DFT results

Within DFT (PBEsol), beryllium tungstate (BeWO4) (F-43m) is found to have a ρ of 3.546 g/cm³, a mean nearest-neighbour (NN) spacing of 1.642 Å, a lattice constant a of 7.836 Å and an average of the 4 shortest interatomic distances from the W site of 1.778 Å.

rock-salt scandium antimonide (under 3 GPa pressure) was studied in DFT (LDA), where its electronic density of states near the Fermi level (within about 0.2 eV) equals 0.184 states/eV per atom and its average band velocity magnitude at EF equals 7.208 10⁵ m/s.

MoCu (P4/mmm) was studied in DFT (PBE), where its volume equals 13.8 Å3/atom.

hexagonal diamond silicon (+1.5% shear deformation between [1-100] and [11-20]) was studied in LAK, where its computed band gap equals 0.86 eV. Experiment gives unstrained Si (4-layer polytype, P63/mmc) a band gap of 1.2 eV (optical transmission).